DFT results

CPa₂Pb (space group P3̄m1)
functional: r2SCAN
volume: 22 Å³/atom

LaRhC (space group P42/mmc), (102) surface
functional: r2SCAN
work function: 2.7 eV

S₂TeY₂ (space group P3̄m1), carriers: holes
functional: PBEsol, with HSE06's band energies
hole mobility from full matrix elements, along the best axis: 61 cm²/(V s)
hole mobility in the basal plane, where the crystal is tetragonal, trigonal or hexagonal: 53 cm²/(V s)
hole mobility along c, where the crystal is tetragonal, trigonal or hexagonal: 61 cm²/(V s)
weighted hole mobility, the mobility times the density-of-states mass to the power 3/2: 18 cm²/(V s)
momentum relaxation time of holes: 18 fs
size of the Seebeck coefficient with 10¹⁸ holes per cm³, by that model: 370 μV/K

BIr (space group F4̄3m)
functional: HSE06+D3, of the electrons alone, at long wavelengths
birefringence: 0.000
refractive index: 6.431

AsBaMn₂O₈V (space group I4̄2d)
functional: r2SCAN+U
bulk modulus: 88 GPa

Gd₂O₁₁Po₄ (space group C2/c)
functional: r2SCAN
density: 8.99 g/cm³
cohesive energy: 4.68 eV/atom

Mg₄Mo₃O₁₆W₃ (space group P3m1), temperature: 300, mass of: Mg, mass: 65.4
functional: Boltzmann equation in PET-MAD, on a structure that the potential relaxed and DFT didn't, with Mg's mass set to 65.4
mean lattice thermal conductivity at 300 K by the Boltzmann equation in a learned potential, with one element's mass changed: 12.52 W/(m K)
lattice thermal conductivity in its best direction at 300 K by the Boltzmann equation in a learned potential, with one element's mass changed: 15.50 W/(m K)
lattice thermal conductivity in its worst direction at 300 K by the Boltzmann equation in a learned potential, with one element's mass changed: 6.57 W/(m K)
ratio of the best direction's lattice thermal conductivity to the worst's at 300 K by the Boltzmann equation in a learned potential, with one element's mass changed: 2.36
mean lattice thermal conductivity with one isotope of each element at 300 K by the Boltzmann equation in a learned potential, with one element's mass changed: 12.92 W/(m K)
mean width of the phonons, as a share of their frequency, at 300 K by the Boltzmann equation in a learned potential, with one element's mass changed: 0.91 %

LaLiMg₂(1 1 1) (space group F4̄3m), another termination
functional: r2SCAN
surface energy: 0.9 J/m2

NdTaO4 (space group P2/c)
functional: r2SCAN+rVV10
volume: 13 Å³/atom
lab value: NdTaO4 (C2/c): volume = 13.06 Å³/atom (diffraction)

Hf3CN (space group R3m)
functional: PBEsol
magnetic moment: 0.0 μB/atom

HgS₂Tl₂ (space group P1̄)
functional: r2SCAN
shear modulus: 5 GPa
Young's modulus: 13 GPa

Be₂GeS₄ (space group I4̄2m)
functional: r2SCAN+rVV10
shear modulus: 48 GPa
Young's modulus: 116 GPa